When Ir2 Rh2 Y3 Zr1 (P4mm) is calculated with DFT (PBEsol), the formation energy per atom is -0.80 eV per atom.
When TiPdNiGa (F-43m) is calculated with vdW-DF3-opt1 (remark: without LO-TO splitting), the highest phonon wavenumber at q = 0 (without LO–TO splitting) is 224 cm⁻¹.
When Mo1 Ta2 W4 (R-3m) ([0001] axis strained uniaxially by -2.4%) is calculated with DFT (r2SCAN), the strain averaged over the two transverse directions is 0.805 %.
When C6H14N4O4S2 (P-1) (at a pressure of 2 GPa) is calculated with r2SCAN+D3(BJ), the average volume per atom is 8.8 Å³ per atom. As measured, C6H14N4O4S2 (P-1) at ambient pressure has a volume of 10.85 Å³/atom (300 K, diffraction).
When TiSe2 (titanium diselenide) (P63mc) (at a pressure of 3 GPa) is calculated with GFN1-xTB (tight binding) (remark: doubtful: it relaxed to a cell whose proportions differ from the given one's by over 8%), the density of states N(E) averaged over approximately EF ± 0.2 eV is 2.087 states/eV per atom.
We ran PET-OMat-S+D3(BJ) (machine-learned potential) on hexagonal strontium nickelate (P63/mmc) ([1-100] axis strained uniaxially by +1.5%) and found that its average volume per atom is 12.0 Å³ per atom.
We ran MACE-MPA-0 (machine-learned potential) on Cu1 Ir2 Ti3 (P-3m1) and found that its average volume per atom is 14.9 Å³ per atom.
When C2 Ge2 Si3 Zr1 (P-4m2) is calculated with DFT (PBEsol), the average volume per atom is 15.1 Å³ per atom.
When 2H delafossite copper aluminum oxide is calculated with DFT (PBEsol), the average volume per atom is 10.0 Å³ per atom. Experiment gives it a volume of 9.99 Å³/atom (diffraction).
We ran DFT-LDA on Co1 Ta1 (Pm-3m) (remark: not the ground state; doubtful) and found that its average volume per atom is 13.5 Å³ per atom.
When Mn6 Sn1 Zn1 (Pm) (at a pressure of 4 GPa) is calculated with DFT (PBEsol), the largest Zn–ligand distance in the first coordination shell is 2.688 Å and the relative change in volume ΔV/V0 is -2.830 %.
We ran DFT (r2SCAN) on Al1 La1 O5 Ti1 (C2/c) and found that its absorption edge at α = 10 μm⁻¹ is 4.822 eV, its R(589 nm) is 12.56 %, its RI at 589 nm is 2.098, its k at 589 nm is 0.000, its RI at 193 nm is 2.484 and its k at 193 nm is 0.930.
When Ag3 Al4 Co6 Rh3 (Cm) is calculated with vdW-DF2 (remark: doubtful: it includes the strain energy of another functional's geometry), the formation energy per atom is -0.05 eV per atom.
When CsCl-type InLa (Pm-3m) is calculated with DFT (PBEsol), the density of states N(E) averaged over approximately EF ± 0.2 eV is 0.574 states/eV per atom, the Fermi velocity averaged over the Fermi surface is 3.282 10⁵ m/s, the G_VRH is 21.09 GPa, the polycrystalline Young's modulus (Hill) is 56.06 GPa, the second-order elastic constant C11 is 64.72 GPa and the second-order elastic constant C12 is 49.81 GPa.
We ran DFT (PBEsol) on F6 In1 Sb1 V1 (P3) (moments aligned in the same direction) and found that its highest spin magnetic moment among all atomic sites is 2.121 μB.
When MgZnC (P4222) is calculated with DFT (PBEsol), the hole effective mass (harmonic mean over directions) is 0.174 m_e, the median optical transition energy is 3.992 eV and the energy relative to the F-43m ordering is 84.03 meV per atom.
When Cu3 Sb1 Te4 (I-42m) is calculated with hybrid DFT (HSE06) (remark: doubtful: it includes the strain energy of another functional's geometry), the formation energy per atom is -0.16 eV per atom.
When C4H3BrN2 (P21/c) is calculated with HSE06+D3(BJ), the theoretical lowest direct band-gap energy E_dir is 4.562 eV.
We ran HSE06+D3(BJ) on Br1 Ir1 S1 (Pmmn) (remark: doubtful: it includes the strain energy of another functional's geometry) and found that its formation energy per atom is -0.61 eV per atom.
We ran DFT (r2SCAN) on Hg1 Mg4 Se2 Te3 (R3m) ([11-20] axis strained uniaxially by +0.8%) and found that its average volume per atom is 31.1 Å³ per atom.
When C2H8CaN2O4Te2 (P21/c) (at a pressure of 8 GPa) is calculated with DFT (r2SCAN), the hole effective mass (harmonic mean over directions) is 1.506 m_e.
When Cl6 Cs2 Na1 Ti1 (Fm-3m) is calculated with DFT (r2SCAN), the near-EF spin polarization is 100 % and the highest spin magnetic moment among all atomic sites is 0.885 μB.
When Hf1 Mo6 P4 (P-6m2) is calculated with DFT (PBEsol), the density of states N(E) averaged over approximately EF ± 0.4 eV is 0.664 states/eV per atom, the G_VRH is 74.50 GPa, the polycrystalline Young's modulus (Hill) is 203.2 GPa, the second-order elastic constant C11 is 348.2 GPa, the second-order elastic constant C12 is 265.2 GPa and the second-order elastic constant C13 is 170.9 GPa.
We ran EAM (force field) on Au2 Ni1 Pd3 (P4/mmm) and found that its average volume per atom is 15.0 Å³ per atom.
When NiZn3 (I4/mmm) is calculated with DFT (r2SCAN), the density of states N(E) averaged over approximately EF ± 0.2 eV is 0.268 states/eV per atom and the Fermi velocity averaged over the Fermi surface is 8.365 10⁵ m/s.
When Ag3 C4 N4 Na1 S4 (P1) is calculated with DFT (PBEsol), the formation energy per atom is 0.12 eV per atom.
When Al1 Ga3 In4 P8 (P-4m2) is calculated with PET-OMat-S (machine-learned potential), the formation energy per atom is -0.33 eV per atom.
When Hg1 K1 N3 O6 (R3) is calculated with BEEF-vdW, the electron effective mass is 0.42 m_e.
When LaCu5 (F-43m) is calculated with DFT (PBEsol), the formation energy per atom is -0.09 eV per atom. In the lab, LaCu5 (P6/mmm) shows a formation enthalpy of -75.7 kJ/mol (298 K).
When Ag6 In1 Sn2 (C2/m) is calculated with DFT (PBEsol), the theoretical Eg is 0.00 eV.
When PbFCl-type NdSF is calculated with HLE17, the highest spin magnetic moment among all atomic sites is 2.944 μB.
When Co1 Cu5 In4 (P3m1) (cell parameters taken from CoAg4Cu5) is calculated with DFT-LDA (remark: doubtful), the near-EF spin polarization is -35.39 %.